CuSiO3 (Pmma) by PBEsol+SOC (remark: not the ground state) => maximum spin magnetic moment on a single atom 0.635 Bohr magnetons, max. abs. orbital moment on a single atom 0.078 Bohr magnetons
CaVAs2O8 (C2/m), (100) surface, 4.0 Å film by HSEsol => maximum spin magnetic moment on a single atom 0.121 Bohr magnetons
ringwoodite (magnesium orthosilicate), magnesium-site lutetium (Lu_Mg), 1 in 8 by HSE06 (remark: doubtful: differences from other cells or methods may come from unequal k-meshes, smearings or other settings) => maximum spin magnetic moment on a single atom 0.187 Bohr magnetons
MoGe₂O₆ (C2/c, #15) by r²SCAN => maximum spin magnetic moment on a single atom 1.207 Bohr magnetons
Mg3NiO4 (Pm-3m) by PBEsol => maximum spin magnetic moment on a single atom 1.280 Bohr magnetons
erbium manganite (Pnma, #62) by r²SCAN => maximum spin magnetic moment on a single atom 3.691 Bohr magnetons
Cr₃Rb₂CsSe₆ (Cm, #8) by PBEsol+U+SOC => maximum spin magnetic moment on a single atom 3.331 Bohr magnetons, max. abs. orbital moment on a single atom 0.007 Bohr magnetons
SnTiZrS₆ (P3m1, #156), titanium-site scandium (Sc_Ti), 1 in 4 by r2SCAN+rVV10 => maximum spin magnetic moment on a single atom 0.101 Bohr magnetons
LuH2O2Cl (Pnma), N substituting for O (site 2 of 2), 6.25% N by HSE06 (remark: doubtful: the result may have an error that comes from the set-up or the analysis) => maximum spin magnetic moment on a single atom 0.256 Bohr magnetons
GaMnInF₆ (P312, #149) by AM05 => maximum spin magnetic moment on a single atom 4.554 Bohr magnetons
IrBa₃O₆ (C2/m, #12) by LDA => maximum spin magnetic moment on a single atom 1.030 Bohr magnetons
Na3CrH6 (R-3) by r²SCAN => maximum spin magnetic moment on a single atom 2.290 Bohr magnetons
InTaO4 (C2/m), W substituting for Ta, 1 in 6 by r2SCAN+D3(BJ) (remark: doubtful: the result may have an error that comes from the set-up or the analysis) => maximum spin magnetic moment on a single atom 0.416 Bohr magnetons
LaCrO3 (R-3c) by PBEsol => maximum spin magnetic moment on a single atom 2.529 Bohr magnetons [observed: LaCrO3 (Pnma): ordered moment = 2.49 μB (powder, for Cr, neutron diffraction)]
Al₅InSb₆ (P3m1, #156), neutral vacancy on the aluminum sublattice (V_Al) (site 1 of 5), 48-atom cell by r2SCAN+rVV10 => maximum spin magnetic moment on a single atom 0.237 Bohr magnetons
orthorhombic yttrium orthoaluminate, aluminum-site tungsten (W_Al), 1 in 8 by mTASK (remark: doubtful: differences from other cells or methods may come from unequal k-meshes, smearings or other settings) => maximum spin magnetic moment on a single atom 2.302 Bohr magnetons